Task: estimate the HSEsol result for GaScCu2O4 [P-3m1].
Answer: computed E_gap 2.2 eV

Q: What does GGA-PBEsol give for ZrAl2BaO6 [R32]?
A: The ρ_calc is 5.805 g/cm3, the mean nearest-neighbor separation is 1.996 Å, the a is 5.346 Å, the c-axis length is 13.12 Å and the mean distance between the barium site and the 3 closest atoms is 2.495 Å.

Task: estimate the PBE+SOC result for a free-standing 2D crystal of ordered W0.5Mo0.5Se2.
Answer: valence band maximum below the vacuum level 5.1 eV

Task: estimate the PET-OMat-S (machine-learned potential) result for HfTi3O8 [Cmmm].
Answer: cell volume per atom 11 Å³ per atom

Task: estimate the GGA-PBE result for ordered Hf0.5Ti0.5N [P4/mmm] (biaxially strained by +3% in the (001) plane).
Answer: cell volume per atom 11 Å³ per atom

Task: estimate the LAK result for rock-salt CsBr [Fm-3m].
Answer: cell volume per atom 48 Å³ per atom

Q: What does PBEsol+D3(BJ) give for GaInNSb [Pmm2]?
A: The electronic DOS in a window of about ±0.2 eV centered on the Fermi energy is 0.276 states/eV per atom and the mean Fermi velocity ⟨v_F⟩ is 7.679 10⁵ m/s.

Task: estimate the PET-MAD-S 1.6 (machine-learned potential) result for Sn4Cu3Au [C2/m] (remark: without LO-TO splitting).
Answer: highest optical phonon frequency at Γ 221 cm^-1

Task: estimate the GGA-PBEsol result for ordered Cd2Ge0.5Si0.5O4 [P3m1].
Answer: second-order elastic constant C13 88.75 GPa, second-order elastic constant C33 242.5 GPa, second-order elastic constant C44 41.00 GPa, polycrystalline Poisson's ratio ν (Hill average) 0.382, polycrystalline longitudinal elastic wave velocity v_l 4.938 km s⁻¹ and transverse wave speed c_T in a polycrystalline solid 2.157 km s⁻¹

Task: estimate the MACE-MPA-0 (machine-learned potential) result for FeScRbN2 [P-4m2] (remark: not the ground state).
Answer: G_VRH 13.03 GPa, Hill-averaged Young's modulus 35.19 GPa, second-order elastic constant C11 84.28 GPa, second-order elastic constant C12 49.30 GPa, second-order elastic constant C13 7.20 GPa and second-order elastic constant C33 69.38 GPa

Task: estimate the r²SCAN result for ordered AlTa0.5Nb0.5O4 [P2].
Answer: cell volume per atom 10 Å³ per atom

Task: estimate the GGA-PBEsol result for RuCo3Si4 [R3] (+3% biaxial strain in the (10-10) plane).
Answer: electronic DOS in a window of about ±0.2 eV centered on the Fermi energy 0.571 states/eV per atom, spin polarization P close to the Fermi level -37.32 %, largest atomic spin magnetic moment 0.285 Bohr magnetons and mean in-plane normal stress in the tension-positive convention 11.18 GPa

Task: estimate the GGA-PBE result for BaHgF4 [R-3m].
Answer: cell volume per atom 18 Å³ per atom

Task: estimate the LDA result for W4N3 [I4/mmm].
Answer: electronic DOS in a window of about ±0.2 eV centered on the Fermi energy 0.690 states/eV per atom

Task: estimate the GFN1-xTB (tight binding) result for Ga2In3SbN6 [P3m1] (remark: without LO-TO splitting).
Answer: highest optical phonon frequency at Γ 514 cm^-1

Task: estimate the PET-MAD-S 1.6 (machine-learned potential) result for Ge4SeTe3 [C2/m] (at 2 GPa).
Answer: cell volume per atom 25 Å³ per atom

Q: What does HSE06@PBE give for CdSiO3 [C2/m] (P = 6 GPa)?
A: The computed E_gap is 3.3 eV.
When CdSiO3 (P21/c) at ambient pressure is measured, the band gap is 5.1 eV (powder, 10 K, synchrotron UV-VUV luminescence excitation edge).

Q: What does r²SCAN give for ordered AlP0.8Sb0.1As0.1 [Pm] (cell parameters taken from Ga10P8SbAs)?
A: The computed minimum direct band gap is 0.731 eV.

Q: What does GW (G0W0 from PBE) give for ordered Sc0.5Al0.5N [P-4m2]?
A: The computed minimum direct band gap is 4.163 eV.

Task: estimate the GGA-PBEsol result for Sn3Zn2O8 [P63mc].
Answer: cell volume per atom 12 Å³ per atom

Q: What does PET-OMat-S (machine-learned potential) give for Al3Cu2Ni [P4/mmm]?
A: The lowest optical phonon frequency at Γ (imaginary shown as negative) is 117.8 cm^-1.

Task: estimate the GGA-PBEsol result for In2Zr4BO [P-3m1] (P = 4 GPa).
Answer: volume strain ε_V -3.154 %

Task: estimate the LDA result for TiZrHfS6 [R3].
Answer: computed minimum direct band gap 0.806 eV

Q: What does PBE+U give for WTiO5 [Cc]?
A: The computed minimum direct band gap is 2.089 eV.

Q: What does LAK give for Ti5C2N3 [C2/m]?
A: The electronic DOS in a window of about ±0.2 eV centered on the Fermi energy is 0.330 states/eV per atom.

Q: What does GGA-PBE give for ordered CuIn0.5Ga0.5O2 [P-3m1] (biaxially strained by +2% in the (10-10) plane, cell otherwise fixed) (remark: doubtful)?
A: The ΔE vs. the undeformed cell is 10.47 meV per atom.

Q: What does LDA give for wurtzite GaN (cell parameters taken from AlN)?
A: The static relative permittivity is 9.
Experiment gives unstrained GaN (P63mc) a static permittivity of 9 (300 K).

Task: estimate the PET-OMAD-S (machine-learned potential) result for Cs3Rb2Br2I3 [I4/mmm].
Answer: ΔH_f -1.7 eV/atom

Q: What does GGA-PBEsol give for CuAu-ordered InAgSe2 (biaxially strained by +3% in the (110) plane)?
A: The lowest optical phonon frequency at Γ (imaginary shown as negative) is 33.95 cm^-1.

Task: estimate the PBE+D3(BJ) result for t-Se (biaxially strained by +1.6% in the (0001) plane).
Answer: directional harmonic mean hole mass ⟨1/m_h*⟩⁻¹ 0.260 m_0, ΔE vs. the undeformed cell 0.943 meV per atom and mean in-plane normal stress in the tension-positive convention 0.434 GPa
Measurements on unstrained Se (trigonal, P3121) find a hole mass of 1.4 m_e (density-of-states).

Task: estimate the GGA-PBEsol result for a sheet of MoS2.
Answer: average in-plane Young's modulus of the sheet 135.0 N/m

Q: What does HSE06@PBE give for gamma-InSe [R3m] (-3% uniaxial strain along [0001]) (remark: doubtful: a single step from semilocal orbitals may not be sound here)?
A: The computed minimum direct band gap is 0.417 eV.
In experiments on unstrained InSe (rhombohedral, R3m), the smallest direct gap is 1.35 eV.